Calculated properties

Q: What does SCAN give for tetragonal AgGaSeTe (P4mm) (remark: doubtful: it includes the strain energy of another functional's geometry)?
A: The enthalpy of formation is 0.11 eV per atom.

Task: estimate the rVV10 result for rhombohedral B₆N₅As (R32).
Answer: ρ 2.669 g/cm3, average nearest-neighbor distance 1.518 Å, a 4.632 Å, unit cell dimension c 21.08 Å and mean distance d_avg of the 3 nearest atoms from the As site 1.820 Å

Experiment gives NbSe2 (P63/mmc) at ambient pressure a volume of 21.44 Å³/atom (diffraction).
Q: What does PBE+D3(BJ) give for hexagonal niobium diselenide (NbSe₂) (P6₃/mmc) (under 2 GPa)?
A: The mean atomic volume is 19.9 Å3/atom.

Task: estimate the PET-OMat-S (machine-learned potential) result for HfSi2N4 (P21/m).
Answer: mean atomic volume 12.5 Å3/atom

Task: estimate the GGA-PBE result for HfMoWTiO8 (Pmmm) (+2% biaxial strain in the (100) plane).
Answer: mean atomic volume 12.0 Å3/atom

Q: What does PET-OMat-S (machine-learned potential) give for trigonal CdZnSSe (P3m1)?
A: The wavenumber of the lowest-lying optical phonon at the Brillouin zone centre (negative if imaginary) is 48.23 cm-1.

Experimentally, PbSnO3 (Fd-3m) has a band gap of 2.8 eV (powder, UV-vis diffuse reflectance).
Task: estimate the LAK result for cubic perovskite lead metastannate.
Answer: theoretical minimum direct energy gap 3.458 eV

Task: estimate the PET-OMat-S (machine-learned potential) result for tetragonal Zn₅S₂Se₂Te (I4̄m2).
Answer: GH 27.71 GPa, isotropic Young's modulus in the Voigt–Reuss–Hill (VRH) scheme 71.53 GPa, C11 102.4 GPa, C12 24.63 GPa, C13 45.03 GPa and C33 78.42 GPa

Q: What does GGA-PBE give for CuAu-type In₀.₅Ga₀.₅P (biaxial ε∥ = +1.5%, (001) plane) (remark: doubtful)?
A: The static dielectric constant κ is 15.0.

Task: estimate the r²SCAN result for orthorhombic PVO₄ (Cmmm) (biaxial ε∥ = -1.2%, (001) plane).
Answer: theoretical band gap 0.52 eV

Task: estimate the r²SCAN result for WMoSe4 (P-6m2).
Answer: direction-averaged hole mass mh (harmonic mean) 0.829 m0

Q: What does GGA-PBE give for cubic CoMn (Pm3̄m)?
A: The magnetic moment is 2.03 μB per atom.

Task: estimate the PET-OMat-S (machine-learned potential) result for Ru2CoNiSi8 (P4mm).
Answer: GH 44.17 GPa, isotropic Young's modulus in the Voigt–Reuss–Hill (VRH) scheme 121.0 GPa, C11 186.0 GPa, C12 123.0 GPa, C13 144.3 GPa and C33 211.1 GPa

Q: What does GGA-PBE give for a sheet of Fe2AsI (-0.5% uniaxial strain in its plane, at right angles to a shortest lattice vector)?
A: The magnetic moment is 1.32 μB per atom.

Q: What does r²SCAN+rVV10 give for tetragonal KLaZr₂O₆ (P4/mmm) (remark: doubtful: it includes the strain energy of another functional's geometry)?
A: The enthalpy of formation is -3.59 eV per atom.

When MnPtSn (F-43m) at ambient pressure is measured, a = 6.263 Å (diffraction).
Task: estimate the GGA-PBEsol result for C1b MnPtSn (under 12 GPa).
Answer: a 5.955 Å, ρ 11.60 g/cm3, average nearest-neighbor distance 2.579 Å, minimum distance from Pt to its nearest neighbors 2.579 Å, first-shell Pt bond distance (max.) 2.579 Å and volume strain εV -7.816 %

Task: estimate the PBE+D3(BJ) result for rhombohedral ordered Ge₂.₅Si₀.₅N₄ (R3̄m) (biaxial ε∥ = +2%, (0001) plane).
Answer: theoretical band gap 1.93 eV

In experiments on IrO2 (P42/mnm), the volume is 10.68 Å³/atom (diffraction).
Task: estimate the r²SCAN+D3(BJ) result for anatase iridium dioxide (I4₁/amd).
Answer: mean atomic volume 12.0 Å3/atom

Q: What does PBE+D3(BJ) give for monoclinic Sb₄OSe₄Te (Cm) (biaxial ε∥ = -1%, (100) plane)?
A: The a is 19.89 Å, the length of lattice vector b is 3.928 Å, the unit cell dimension c is 6.739 Å, the ρ is 6.023 g/cm3, the average nearest-neighbor distance is 2.635 Å and the minimum distance from Te to its nearest neighbors is 2.932 Å.

Q: What does r²SCAN give for monoclinic In₄PAs₂Sb (Pm) (remark: doubtful: it includes the strain energy of another functional's geometry)?
A: The relative energy E_rel (reference: Pmm2 ordering) is 4.396 meV atom⁻¹.

Task: estimate the HSE result for an ultrathin sheet of ordered Sn₀.₅Ge₀.₅Se (remark: doubtful: the k-points may have missed a band edge, or a crossing of bands).
Answer: theoretical band gap 1.53 eV

Task: estimate the MACE-MPA-0 (machine-learned potential) result for orthorhombic HfZr₃Ti₂N₆ (Amm2) (under biaxial strain of +3% in the (001) plane, other dimensions fixed).
Answer: strain energy Es 36.76 meV atom⁻¹ and avg. in-plane stress (+ = tension) 15.80 GPa

Q: What does GGA-PBE give for Si2GeSn (P3m1) (+2% biaxial strain in the (0001) plane, other dimensions held)?
A: The strain energy Es is 9.083 meV atom⁻¹ and the avg. in-plane stress (+ = tension) is 2.884 GPa.

Task: estimate the DFT-LDA result for trigonal ordered Mg₀.₅Zn₀.₅Se (P3m1) (biaxial ε∥ = -1.6%, (0001) plane).
Answer: theoretical minimum direct energy gap 1.493 eV

Q: What does GGA-PBE give for tetragonal MnGe₄Se₂Te₃ (I4mm)?
A: The mean atomic volume is 25.1 Å3/atom.

Q: What does GGA-PBEsol give for tetragonal vanadium dioxide (VO₂) (I4/m) (remark: doubtful: the average over energy may be far from the value at the Fermi level itself, and can even change the other way)?
A: The DOS near EF (about ±0.4 eV) is 0.495 states/eV per atom and the spin polarization near EF is 87.94 %.

Task: estimate the GGA-PBEsol result for cubic VTiSi (F4̄3m).
Answer: mean atomic volume 17.4 Å3/atom

Q: What does SevenNet-l3i5 (machine-learned potential) give for monoclinic NiPdSi₂ (P2₁/m) (remark: without LO-TO splitting)?
A: The highest-frequency Γ mode without LO–TO splitting is 364 cm-1.

Task: estimate the PBEsol+D3(BJ) result for NiAs-type SnCu (uniaxial strain ∥ [0001]: +1%).
Answer: theoretical band gap 0.00 eV

Measurements on GaAs (F-43m) find a Poisson's ratio of 0.24, a Vickers hardness of 6.8 GPa (load 0.5 N, 295 K) and a longitudinal speed of sound of 5.15 km/s.
Q: What does GGA-PBEsol give for 2H-gallium(III) arsenide?
A: The C13 is 29.22 GPa, the C33 is 150.5 GPa, the C44 is 33.86 GPa, the VRH Poisson's ratio is 0.247, the theoretical Vickers hardness (Hv, empirical model) is 6.244 GPa and the longitudinal sound velocity vl (polycrystalline) is 4.879 km s⁻¹.

Experimentally, unstrained GaN (zincblende, F-43m) has an electron mass of 0.15 m_e (band edge).
Task: estimate the DFT-LDA result for β-gallium(III) nitride (uniaxial strain ∥ [001]: +0.75%).
Answer: electron effective mass m* 0.15 m0

Experimentally, Sr3Al2Sn2 (Immm) has a = 4.465, b = 4.944, c = 19.795 Å (diffraction, on the paper's own axes).
Task: estimate the GGA-PBEsol result for orthorhombic Sr₃Al₂Sn₂ (Immm).
Answer: a 4.461 Å, length of lattice vector b 4.887 Å, unit cell dimension c 19.82 Å, ρ 4.260 g/cm3, average nearest-neighbor distance 2.973 Å and minimum distance from Sn to its nearest neighbors 2.711 Å